Calculated properties

r²SCAN+U run on Cs4ZnP2 [R-3m, #166] finished: atomic volume = 43.2 A^3/atom
DD-r²SCANH with spin-orbit coupling run on NiAs-type MgTe finished: calculated E_gap = 1.74 eV [experimental value: MgTe (phase not stated): band gap = 3.5 eV (approximate value)]
r2SCAN run on Sr5Bi2Sb2 [Cmce, #64] (remark: without spin-orbit coupling) finished: calculated E_gap = 0.13 eV
HSE06, on the structure from r²SCAN+U run on Gd2W3O12 [Pbcn] finished: high-frequency relative permittivity = 2.59
Meep, on r²SCAN+rVV10 with the gap of HSE06 run on ordered In0.75Ga0.25P [P-43m, #215] finished: wire-grid polarizer extinction ratio at 365 nm = 21.1 dB, 365 nm transmittance as a wire-grid polarizer = 69 %
r2SCAN run on Ca3Zn2Ge3 [Cmcm, #63] finished: compression modulus = 54 GPa
DD-RSH-CAM with spin-orbit coupling run on MgHgSi2As4 [I-4, #82] finished: calculated E_gap = 1.51 eV
r²SCAN+rVV10 run on LaAgIn5 [P4/mmm, #123], (100)-oriented surface finished: surface energy γ = 0.84 J m-2
r²SCAN+rVV10 run on B3 MgS finished: density = 2.08 g/cm^3, energy relative to competing phases = 58 meV per atom, cohesion energy = 4.09 eV/atom [experimental value: MgS (Fm-3m): density = 2.68 g/cm³ (pycnometry), cohesive energy = 4.04 eV per atom (with the zero-point energy taken out)]
r²SCAN+U run on Mn2OF3 [Imma, #74] finished: enthalpy of formation = -2.64 eV/atom
r²SCAN+rVV10 run on HoFe4B [P6/mmm, #191] (remark: 4f moments left out) finished: magnetic moment per atom = 1.39 μ_B/atom
r²SCAN+DMFT at 600 K with no U on the anions run on ScVO3 [Pnma, #62] (remark: as a metal, which may be false) finished: optical spectral weight ratio SW_DMFT/SW_band (0.5 eV cutoff) = 4 %, T_vis of a 10 nm metal film from DMFT = 85 %, DMFT-calculated solar-weighted absorptance of the optically smooth metal = 83 %, α_DMFT(λ = 633 nm) = 4.5 per μm, 633 nm optical reflectivity within DMFT = 16 %, paramagnetic-phase gap from DMFT optics = 0.0 eV